DFT results

We ran r2SCAN on Na3Li3Bi2 (P3m1) and found that its reciprocal of the direction-averaged inverse hole effective mass is 0.215 m0.
We ran r2SCAN on monoclinic Ti5CN4 (C2/m) (+2.25% shear strain between [001] and [010]) and found that its N(E) within ~0.2 eV of EF is 0.348 states/eV per atom, its E(ε) − E(0) is 3.283 meV/atom and its shear stress is 4.862 GPa.
We ran HSE06@PBE on orthorhombic Si2GeO6 (C222) (+2% biaxial strain in the (010) plane) and found that its theoretical bandgap energy is 6.52 eV.
When rhombohedral AuInNF (R3m) is calculated with TPSS, the N(E) within ~0.2 eV of EF is 0.333 states/eV per atom and the Fermi velocity averaged over the Fermi surface is 1.858 10⁵ m/s.
We ran r2SCAN on triclinic ordered Sn0.25Si0.25Ge0.5O2 (P-1) (+1% biaxial strain in the (001) plane, other dimensions held) and found that its reciprocal of the direction-averaged inverse hole effective mass is 1.380 m0, its E(ε) − E(0) is 2.940 meV/atom and its mean in-plane stress σ∥ (positive = tensile) is 5.419 GPa.
When Li2VNbO6 (R-3) (on the lattice of Li2TaNbO6) is calculated with PBE, the B0 is 98 GPa.
When half-Heusler NbRuSb (F-43m) is calculated with r2SCAN+SOC, the polycrystalline longitudinal sound velocity is 5.575 km/s, the aggregate shear-wave velocity VS is 2.854 km/s and the θD^el is 353.6 K.
When ScCuS2 (P3m1) at ambient pressure is measured, the band gap is 1.8 eV (optical absorption). When trigonal ScCuS2 (P3m1) (at 6 GPa) is calculated with GW (G0W0@LDA), the theoretical bandgap energy is 1.79 eV.
We ran vdW-DF-C09 on cubic cadmium(II) fluoride (-4.5% uniaxial strain along [110]) and found that its E(ε) − E(0) is 5.624 meV/atom and its uniaxial stress σ (positive in tension) is -3.151 GPa.
We ran r2SCAN+rVV10 on orthorhombic Ca2BiTaO6 (Pmm2) (remark: doubtful) and found that its reciprocal of the direction-averaged inverse hole effective mass is 1.213 m0.
Measurements on Mg2TiO4 (Fd-3m) find a refractive index of 1.959 (cubic, at 589 nm). When normal spinel dimagnesium titanate is calculated with PBEsol+D3(BJ), the lowest zone-center optical phonon frequency (negative if imaginary) is 198.1 cm^-1, the average high-frequency dielectric constant is 3.821, the mean long-wavelength refractive index is 1.955 and the birefringence Δn (ne − no) is 0.000.
We ran PET-MAD-S 1.6 (machine-learned potential) on hexagonal ordered W0.5Mo0.5N (P6_3/mmc) (-1.6% biaxial strain in the (0001) plane) and found that its E(ε) − E(0) is 9.686 meV/atom and its mean in-plane stress σ∥ (positive = tensile) is -10.11 GPa.